Calculations on indium gallium arsenide (InGa2As3) [Imm2] with PBE yield a formation energy of -0.30 eV/atom.
With PBEsol, we obtain for the Ni-Ru-Pt compound Ni3RuPt2 [C2/m] a formation energy of 0.02 eV/atom.
Calculations on barium zirconium oxide (BaZrO3) [I4/mcm] with MACE-MPA-0+D3(BJ) (machine-learned potential) yield a formation energy of -3.47 eV/atom. As measured, BaZrO3 (Pm-3m) has a formation enthalpy of -1780 kJ/mol (298 K, Barin's thermochemical tables).
With PET-OMat-S (machine-learned potential), we obtain for scandium zirconium nitride (ScZr3N) [Cmcm] a formation energy of -0.73 eV/atom.
With MACE-MPA-0 (machine-learned potential), we obtain for tetragonal SrSnO3 a formation energy of -2.38 eV/atom.
With PBEsol, we obtain for Cs3KCl2I2 [I4/mmm] a formation energy of -1.79 eV/atom.
Calculations on Hf2S [P63/mmc] with SevenNet-0 (machine-learned potential) yield a formation energy of -1.03 eV/atom.
With PBE, we obtain for Ga2TeSSe [Cc] a formation energy of -0.52 eV/atom.